Si knocked out of Ge at +2% strain | VASP (LDA) | displacement threshold: 6.35 eV | barrier against return: 0.362 eV | pair's relaxation volume: -0.176 Å³
Ba<sub>4</sub>ZnN<sub>3</sub>F [I4mm], (110) slab | HSE06, with the vacuum from r2SCAN+rVV10 | ionisation energy by HSE06: 2.47 eV | electron affinity by HSE06: 1.51 eV
YPd<sub>3</sub>H [Pm-3m] | r2SCAN+rVV10 | formation energy: -0.71 eV per atom
TlSrLuO4 [Pnma] | r2SCAN+rVV10 | density: 8.98 g/cm³ | energy above competing phases: 11 meV/atom | cohesive energy: 5.52 eV/atom
Na<sub>2</sub>CoIrS<sub>4</sub> [P2/m], (001) slab, spin-paired calculation | r2SCAN+rVV10 | surface energy: 0.81 J/m²
ZnIn<sub>2</sub>S<sub>4</sub> [P3m1] | r2SCAN+rVV10 | formation energy: -0.76 eV per atom
+1.5%-strained surface of H<sub>3</sub>CO–Si–O–Si–Cl dimers | DFT (PBE) | strain and crowding energy: -0.01 eV per dimer
CsCuSnBr<sub>6</sub> [P1] | r2SCAN+rVV10 | volume: 31.7 Å³ per atom
Dy5Pd2Tl [I4/mcm] | DFT (r2SCAN) (remark: 4f levels left out) | calculated band gap: 0.00 eV
SmPdAu<sub>2</sub> [Pmn2<sub>1</sub>], (010) slab | RPBE | adsorption energy of C by RPBE: 4.28 eV | adsorption energy of CH3 by RPBE: 1.28 eV | adsorption energy of C less that of CH3 by RPBE: 3.00 eV
B2 NpTe | r2SCAN+rVV10 | density: 10.81 g/cm³ | energy above competing phases: 27 meV/atom | cohesive energy: 4.93 eV/atom | states at Fermi level: 0.35 per eV per atom
ScRuH [Pmma], (111) slab | DFT (r2SCAN) | surface energy: 1.96 J/m²
0.6 µm of Al3InP4, doped to 1e15 cm⁻³ | VASP (mBJ) (remark: an upper limit) | log10 of the tunnelling current at breakdown: -20 A/cm²
Ni4SiP [Pmn21] | DFT (r2SCAN) | volume: 11.0 Å³ per atom
W<sub>2</sub>Se<sub>3</sub>S [P2<sub>1</sub>/m] | hybrid DFT (HSE06) | calculated band gap: 1.47 eV
GaN: GaN with 1 C, 1 O and 1 H added, and 2 Ga and 1 N removed, structure 7c5580 | DFT (r2SCAN) | energy from the start: -0.51 eV
delafossite CuGaO<sub>2</sub> [R-3m] | HSE06+D3 | volume: 10.7 Å³ per atom [measured: volume = 11.32 Å³/atom (diffraction)]
Cd<sub>2</sub>GeO<sub>4</sub> [Cmcm] | r2SCAN+rVV10 | calculated band gap: 1.50 eV [measured: Cd2GeO4 (amorphous): optical gap = 3.4 eV]
Sr<sub>3</sub>PO<sub>4</sub>N [Cc] | r2SCAN+U ΔSCF, scaled to measurement | estimated energy of Eu²⁺'s lowest 4f-5d absorption: 2.32 eV
TiW<sub>2</sub>B<sub>4</sub> [Immm] | DFT (r2SCAN) | volume: 9.5 Å³ per atom
BaAg<sub>2</sub>Cl<sub>4</sub> [I422] | DFT (r2SCAN) | calculated least direct gap: 3.39 eV
scheelite-type SrWO<sub>4</sub>, (001) slab | r2SCAN+rVV10 | surface energy: 0.69 J/m²
rhombohedral BS | hybrid DFT (HSE06) | calculated band gap: 2.95 eV [measured: optical gap = 3.1 eV (rhombohedral (r-BS), powder, absorption onset at 400 nm, p-type, UV-vis absorption)]
rhombohedral BiI<sub>3</sub> | hybrid DFT (HSE06) | calculated band gap: 3.08 eV [measured: band gap = 1.73 eV]
Li2RaBaH6 [P63/mmc] | DFT (r2SCAN) | volume: 13.4 Å³ per atom
Si: the Si(001) surface with 2 P and 2 H added, structure 852613 | DFT (r2SCAN) | energy from the start: -3.51 eV
spinel Mg<sub>2</sub>GeO<sub>4</sub>, substitutional N impurity at the O site | the study of a defect (r2SCAN, against HSE06's band edges) | defect's formation energy in mid-gap, under the growth that favours it: 3.15 eV
NiSb2 [Pnnm], (101) surface, no spin | r2SCAN+rVV10 | surface energy: 0.83 J/m²
Ge(111) surface with 2/3 ML of F and 1/3 ML of As at a strain of +3% | VASP (PBE) (remark: counted from the hydrogen-terminated face) | added surface stress: 0.352 N/m
Cs<sub>2</sub>GeI<sub>4</sub> [I4/mmm] | optB86b-vdW | density: 4.36 g/cm³ | energy above competing phases: 7 meV/atom
hBN co-doped with C (B sites (0,0), (1,2) and N sites (1,1), (1,2)), O (N site (-1,1)) and Be (B site (-1,1)) at (+2, +2)% applied strain | Our DFT code (PBE) | zero-phonon line: 1.877 eV | Huang-Rhys factor S: 2.44 | Stark dipole: 17.0 D | triplet above the ground state: 1.51 eV
layer of Ga<sub>19</sub>In<sub>17</sub>N<sub>36</sub> 5 nm thick containing strontium impurities | HSE06 multiphonon and radiative capture coefficients in Shockley-Read-Hall statistics | log10 of the SRH lifetime: -8.47 s